Simulation summary

Q: What does DFT (PBEsol) give for the (11-20) surface of SrZn2Sb2 [P-3m1] (4.6 Å film)?
A: The computed smallest direct gap is 1.557 eV.
As measured, bulk SrZn2Sb2 (P-3m1) has a band gap of 0.27 eV (polycrystal, thermal gap from the Seebeck maximum).

Q: What does HSEsol give for the (11-20) surface of MgHgSeTe [P3m1] (6.7 Å film)?
A: The computed smallest direct gap is 2.304 eV.

Task: estimate the HSEsol result for the (110) surface of zinc-blende SiGe [F-43m] (3.9 Å film, hydrogen-capped).
Answer: computed smallest direct gap 2.852 eV

Q: What does WC give for Ba<sub>2</sub>ScTaS<sub>6</sub> [R-3]?
A: The computed smallest direct gap is 0.651 eV.